First-principles data

Li1 O6 Si2 V1 in No. 14 was studied in r2SCAN+U, where its V/N equals 10.3 Å³ per atom. Measurements on it find a volume of 10.24 Å³/atom (113 K, diffraction).
C2 Ge1 Se1 Ti4 in No. 187 was studied in r²SCAN, where its V/N equals 13.4 Å³ per atom.
Ba1 Cu3 Mn4 O12 in No. 204 was studied in r2SCAN+U, where its V/N equals 10.0 Å³ per atom.
Within r²SCAN, TaV4Al3 in Pmmm is found to have a V/N of 14.9 Å³ per atom.
Within r2SCAN+U, Ag1 Co2 F8 Mg1 in No. 38 is found to have a V/N of 12.2 Å³ per atom.
Within r²SCAN, Co1 Sn2 Sr1 in No. 63 is found to have a V/N of 25.2 Å³ per atom.
Within r2SCAN+U, Br6 Cs1 Np1 in No. 166 is found to have a V/N of 39.2 Å³ per atom.
Within r²SCAN, ordered CaIn0.5Al0.5 in No. 225 is found to have a V/N of 26.9 Å³ per atom.
Within r²SCAN, ζ-Fe2C is found to have a V/N of 9.5 Å³ per atom.
Within r²SCAN, Al1 F9 Pb1 Yb2 in No. 2 is found to have a V/N of 14.2 Å³ per atom.
Within r²SCAN, SrPdPt2Ga4 in R-3m is found to have a V/N of 18.6 Å³ per atom.
Li1 Na2 O4 V1 in No. 31 was studied in r²SCAN, where its V/N equals 13.2 Å³ per atom.
As2 Li1 Na1 S4 in No. 1 was studied in r²SCAN, where its V/N equals 21.9 Å³ per atom.
Cu4 Ni1 Zn1 in No. 12 was studied in r²SCAN, where its V/N equals 11.5 Å³ per atom.
Within r²SCAN, Au1 Bi6 O12 in No. 148 is found to have a V/N of 15.1 Å³ per atom.
Within r2SCAN+U, KCu4F8 in C2/m is found to have a V/N of 16.4 Å³ per atom.
Cl6 Cu2 K2 Na1 in No. 12 was studied in r2SCAN+U+rVV10, where its V/N equals 25.8 Å³ per atom.
Within r²SCAN, Ca2 Cu1 Rh4 Sb3 in No. 115 is found to have a V/N of 20.0 Å³ per atom.
Within r²SCAN, Ru6 Sb1 V5 in No. 12 is found to have a V/N of 14.0 Å³ per atom.
Ag2 Ca1 Ge1 Se4 in No. 31 was studied in r2SCAN+rVV10, where its V/N equals 26.9 Å³ per atom.
Within r²SCAN, Na3LiMo2O8·6H2O in R3c is found to have a V/N of 10.5 Å³ per atom. In experiments on Na3LiMo2O8·6H2O (R3c), the volume is 10.72 Å³/atom (diffraction).
Within r²SCAN, Mo2 Ni1 Re2 S8 in No. 44 is found to have a V/N of 17.2 Å³ per atom.
Within r²SCAN, Bi1 Ni5 Sc12 in No. 71 is found to have a V/N of 19.9 Å³ per atom.
Within r2SCAN+rVV10, Cl10 In6 Ir1 in No. 2 is found to have a V/N of 27.6 Å³ per atom.
Within r²SCAN, In2 Rh4 Sc1 Zn1 in No. 123 is found to have a V/N of 15.6 Å³ per atom.
In5 Mg6 in No. 65 was studied in r²SCAN, where its V/N equals 23.9 Å³ per atom.
Within r²SCAN, Ti1 U2 in No. 191 is found to have a V/N of 18.1 Å³ per atom.
Within r2SCAN+rVV10, Np1 S6 Tl8 in No. 148 is found to have a V/N of 29.0 Å³ per atom.
ZnAlF5 in C2/c was studied in r²SCAN, where its V/N equals 11.4 Å³ per atom.
At1 Br1 Ga1 in No. 1 was studied in r2SCAN+rVV10, where its V/N equals 38.9 Å³ per atom.
MgPd2Zn5 in Pbam was studied in r²SCAN, where its V/N equals 14.4 Å³ per atom.
In1 Ni14 Zn1 in No. 38 was studied in r²SCAN, where its V/N equals 11.2 Å³ per atom.